Calculated properties

HSE06 hybrid DFT gives the (100) face of triclinic Au3GeSb [P-1, #2] (8.5 Å film) an electron work function of 4.5 eV. r2SCAN meta-GGA predicts that the (100) face of tetragonal Pd7InSb2 [I4/mmm, #139] (4.0 Å film) has a surface energy per unit area of 1.2 J m⁻². DFT (PBEsol) gives NbAu2 [Cmcm] an atomic volume of 17 Å³/atom. Experimentally, NbAu2 (P6/mmm) has a volume of 16.69 Å³/atom (diffraction). r²SCAN+rVV10 gives orthorhombic CaPbMoO5 [Imm2, #44] a median photon energy hν for optical transitions of 6.894 eV and an E_mix (ref. Pb2MoO5 and Ca2MoO5, both I4mm) of -4.149 meV per atom. DFT (PBEsol) gives tetragonal VPt8 [I4/mmm, #139] a lowest Γ-point phonon frequency excluding acoustic modes (imaginary reported as negative) of 92.75 cm^-1. BEEF-vdW predicts that a neutral Mg vacancy defect (VMg) in tetragonal MgNbPd6 [P4/mmm, #123] (32-atom cell, from the pure elements) (remark: doubtful: it includes the strain energy of another functional's geometry) has a formation enthalpy of 3.0 eV. HSE06 hybrid DFT predicts that a (10-10)-oriented film of GaF3 (about 7 Å thick, with H for the outermost F) has an electron affinity of 2.8 eV. DFT (PBEsol) predicts that Ga-site Ge (GeGa) in trigonal In2GaAs2Sb [P-3m1, #164] (1 in 4) has a ΔE_sub of 0.2 eV. r2SCAN meta-GGA gives the (10-10) face of trigonal TiNbFe4 [P-3m1, #164] (8.1 Å film) (remark: doubtful) a magnetization M of 1.2 μ_B/atom. r2SCAN meta-GGA predicts that the (100) face of tetragonal MnPdNiGa [I-4m2, #119] (9.5 Å film) has a ⟨d_NN⟩ of 2.537 angstrom, a film thickness measured between the outermost atomic centers of 8.093 angstrom and a shortest nearest-neighbor distance of 2.430 angstrom. DFT (PBEsol) gives Si substituting for Ge (site 2 of 3) in ScGe2 [C2/c] (1 in 32) a ΔE_sub of 0.1 eV. HSE06 hybrid DFT predicts that Nb substituting for In in thortveitite-type In2Ge2O7 [C2/m] (1 in 6) (remark: doubtful: the moment doesn't fit the electron count, so bands are partly filled on this k-mesh) has a computed maximum gap around the Fermi energy of 3.696 eV, a computed E_gap (HOMO-LUMO) of 0.000 eV, a net μ_spin per cell of 0.750 Bohr magnetons and a maximum site-projected spin moment of 0.523 Bohr magnetons. Measurements on undoped In2Ge2O7 (C2/m) find a band gap of 4.43 eV. AM05 gives the (100) face of orthorhombic FePtCu [Imm2, #44] (4.0 Å film) a computed band gap E_g of 0.0 eV. r2SCAN meta-GGA gives BaAgF5 [P-1] an a-axis length of 4.355 angstrom, a b lattice parameter of 6.838 angstrom and a unit-cell parameter c of 7.682 angstrom. r²SCAN+rVV10 predicts that neutral Xe at an interstitial site (Xe_i) in tetragonal HfMoO4 [I41/amd, #141] (24-atom cell) (remark: doubtful) has a net μ_spin per cell of 4 Bohr magnetons and a maximum site-projected spin moment of 1.125 Bohr magnetons. DFT (PBEsol) predicts that the (100) face of tetragonal BaPdTe [I41md, #109] (9.2 Å film) has an electron work function of 2.8 eV. PET-OMat-S (machine-learned potential) gives tetragonal Pt3CuNiAl3 [I4mm, #107] a formation energy from the elements of -0.5 eV per atom. DFT-LDA gives the (10-10) face of trigonal Ni2AgIn [P-3m1, #164] (5.8 Å film) an electron work function of 4.5 eV. DFT (PBEsol) gives tetragonal MgYPd5P2 [P4/mmm, #123] an atomic volume of 15 Å³/atom. PET-OMAD-S (machine-learned potential) predicts that a neutral Al antisite on the W site (AlW) in hexagonal Nb2WAlC2 [P63mc, #186] (48-atom cell, from the pure elements) has a formation enthalpy of 0.8 eV. r2SCAN meta-GGA predicts that a (101)-oriented film of VCu2 (about 10 Å thick ({331} on the underlying cubic axes), with Ni for the outermost Cu) has an average DOS within approximately ±0.2 eV of the Fermi level of 1.059 states/eV per atom. DFT (PBEsol) predicts that a neutral Ga-on-Al antisite in HfGaAl2 [I4/mmm] (36-atom cell, from the pure elements) has a formation enthalpy of 0.0 eV. DFT (PBEsol) gives a neutral Ta-on-Ti antisite in Ta2TiC3 [P-3m1] (48-atom cell) an average DOS within approximately ±0.4 eV of the Fermi level of 0.311 states/eV per atom. optB88-vdW predicts that the (101) face of tetragonal Ir2NiO6 [P42/mnm, #136] (8.0 Å film) has an average DOS within approximately ±0.2 eV of the Fermi level of 0.552 states/eV per atom, a spin polarisation near the Fermi level of -13.31 % and a maximum site-projected spin moment of 0.489 Bohr magnetons. rev-vdW-DF2 gives Te-site Sb (SbTe) (next to 1 Ag, 1 Cu and 2 In) in tetragonal Ag3CuIn4Te8 [P-4, #81] (1 in 16) (remark: doubtful: it includes the strain energy of another functional's geometry) a ΔE_sub of 0.9 eV. HSE06 hybrid DFT gives tetragonal Zr2PbO2 [I4/mmm, #139] an average DOS within approximately ±0.4 eV of the Fermi level of 0.360 states/eV per atom. HSE06 hybrid DFT gives the (010) face of orthorhombic CsAu2P [Cmcm, #63] (14.4 Å film) a computed minimum direct band gap of 1.671 eV. HSE06 hybrid DFT predicts that O-site Br (BrO) in rhombohedral BaTiO3 (1 in 21) has a computed maximum gap around the Fermi energy of 3.590 eV and a computed E_gap (HOMO-LUMO) of 0.000 eV. When undoped BaTiO3 (tetragonal, P4mm) is measured, the band gap is 3.2 eV. HSE06 hybrid DFT predicts that the (100) face of orthorhombic Ti7Rh [Immm, #71] (7.7 Å film) has an electron work function of 3.5 eV. DFT-LDA gives the (100) surface of In3Ga2Te3Se2 [I4/mmm] (8.3 Å film) (remark: doubtful: it includes the strain energy of another functional's geometry) a surface energy per unit area of 0.4 J m⁻². DFT (PBEsol) predicts that O-site F (FO) (4-fold site) in orthorhombic KAgCO3 [Ibca, #73] (1 in 12) has a ΔE_sub of 1.2 eV. BEEF-vdW predicts that the (100) face of orthorhombic PbSbO2I [Cmcm, #63] (5.7 Å film) has a valence band maximum below the vacuum level of 6.4 eV.